DFT results

| Crystal | Symmetry | System | Method | Remark | Result | measured |
|---|---|---|---|---|---|---|
| TiSnO₄ | Pmn2₁ | - | DFT-PBEsol | - | formation energy per atom -2.44 eV atom⁻¹ | - |
| Nb2CSi | R-3m | - | PET-MAD-S 1.6 (machine-learned potential) | - | elastic constant C44 100.2 GPa; ν_VRH 0.315; polycrystalline longitudinal elastic wave velocity vl 6.791 km s⁻¹; transverse sound velocity vt of the polycrystalline aggregate 3.528 km s⁻¹; Debye temperature ΘD from the average sound velocity 487.1 K | - |
| RbBe₂BO₃F₂ | R32 | on the lattice of KBe2BO3F2 | HSE06@PBE | - | computed VBM–CBM gap 8.02 eV | unstrained RbBe2BO3F2 (R32): optical gap = 8.18 eV (UV absorption edge) |
| ordered Ti₀.₅Hf₀.₅Se₂ | P3̄m1 | on the lattice of TiPtSe4 | DFT-PBE | doubtful | density of electronic states g(E) within roughly 0.2 eV on either side of the Fermi level 0.188 states/eV per atom | - |
| TiSi3C4 | P3m1 | on the lattice of HfSi3C4 | GFN1-xTB (tight binding) | - | computed VBM–CBM gap 0.67 eV | - |
| Hf₃Zr₃N₄O₆ | Cm | - | DFT-r2SCAN | - | shortest Hf–neighbor distance in the first coordination shell 2.056 angstrom; largest Hf–ligand distance in the first coordination shell 2.307 angstrom | - |
| ordered AlP₀.₈₇₅As₀.₁₂₅ | Cm | +2% biaxial strain in the (010) plane, other dimensions held | GLLB-SC | doubtful | directional harmonic mean hole mass ⟨1/mh*⟩⁻¹ 0.433 m_0 | - |
| TiSi2C3 | P3m1 | - | HSEsol | - | computed smallest direct gap 1.972 eV | - |
| ordered AlP₀.₆As₀.₄ | I4̄m2 | - | DFT-PBE | - | calculated density 2.865 g/cc; mean nearest-neighbour distance 2.417 angstrom; lattice parameter a 3.959 angstrom; cell parameter along the c axis 27.94 angstrom; mean distance between the aluminum site and the 4 closest atoms 2.423 angstrom | - |
| tungsten trioxide (WO₃) | P1 | - | HSE06@PBE | - | computed VBM–CBM gap 4.47 eV | WO3 (P21/c): band gap = 2.7 eV |
| WC-type vanadium nitride | - | - | DFT (LDA) | - | cell volume per atom 8.2 Å³ per atom | VN (Fm-3m): volume = 8.79 Å³/atom (diffraction) |
| Mg6S2Se3Te | P3m1 | - | DFT-PBE | doubtful: it includes the strain energy of another functional's geometry | formation energy per atom -1.21 eV atom⁻¹ | - |
| Pb2SSe | - | sheet | DFT-PBEsol | without LO-TO splitting | maximum zone-center phonon frequency (no LO-TO splitting) 244 cm⁻¹ | - |
| BaPb₂Zr₃O₉ | Amm2 | +2% uniaxial strain along [100] | DFT-PBEsol | - | computed smallest direct gap 3.279 eV | - |
| TaNb₃As₂P₂ | Cm | -1% biaxial strain in the (001) plane | DFT-r2SCAN | - | cell volume per atom 16.5 Å³ per atom | - |
| Ta₆AlSiC₄ | P6̄m2 | - | DFT-PBEsol | - | cell volume per atom 12.9 Å³ per atom | - |
| InGa₂AlSb₄ | Pmm2 | -0.75% biaxial strain in the (100) plane | SevenNet-0 (machine-learned potential) | - | total energy per atom referenced to zero strain 0.680 meV atom⁻¹; mean in-plane stress σ∥ (positive = tensile) -0.457 GPa | - |
| CuAu3 | Pm-3m | - | DFT (LDA) | - | cell volume per atom 15.3 Å³ per atom | volume = 15.58 Å³/atom (diffraction) |
| L12 AgPt₃ | Pm3̄m | - | DFT-PBE | - | density of electronic states g(E) within roughly 0.2 eV on either side of the Fermi level 0.940 states/eV per atom; avg. Fermi velocity vF 4.188 10⁵ m/s | - |
| iron(II) chromate (FeCrO₄) | - | two-dimensional crystal, -1.5% uniaxial strain in its plane, at right angles to a shortest lattice vector | DFT-PBE | - | net spin moment 0.74 Bohr magnetons per atom | - |
| Ge2As2Te5 | P-3m1 | +2% biaxial strain in the (0001) plane | rev-vdW-DF2 | - | lattice parameter a 4.232 angstrom; cell parameter along the c axis 16.31 angstrom; calculated density 6.124 g/cc; mean nearest-neighbour distance 2.939 angstrom; shortest Ge–neighbor distance in the first coordination shell 2.982 angstrom; largest Ge–ligand distance in the first coordination shell 3.006 angstrom | unstrained Ge2As2Te5 (trigonal, P-3m1): a = 4.084, c = 17.01 Å, density = 6.3 g/cm³ (X-ray density) |
| ordered InAs₀.₅Sb₀.₅ | P3m1 | - | DFT-PBEsol | - | calculated density 5.641 g/cc; mean nearest-neighbour distance 2.688 angstrom; lattice parameter a 4.448 angstrom; cell parameter along the c axis 7.325 angstrom; mean distance between the indium site and the 4 closest atoms 2.733 angstrom | - |
| MgZnAl₄O₈ | Cm | -1.5% biaxial strain in the (001) plane | DFT-r2SCAN | - | directional harmonic mean hole mass ⟨1/mh*⟩⁻¹ 3.146 m_0; total energy per atom referenced to zero strain 4.289 meV atom⁻¹; mean in-plane stress σ∥ (positive = tensile) -4.531 GPa | - |
| ordered InSe₀.₇₅S₀.₂₅ | P3m1 | - | PET-OMat-S+D3(BJ) (machine-learned potential) | - | lowest ω_opt(Γ) (< 0 if imaginary) 10.43 cm⁻¹ | - |